| formula | symmetry | method | K0 [GPa] | experiment |
|---|---|---|---|---|
| monoclinic Co₂Te₃O₈ | No. 15 | r2SCAN+U+rVV10 | 59 | bulk modulus = 40 GPa (powder, synchrotron X-ray diffraction in neon) |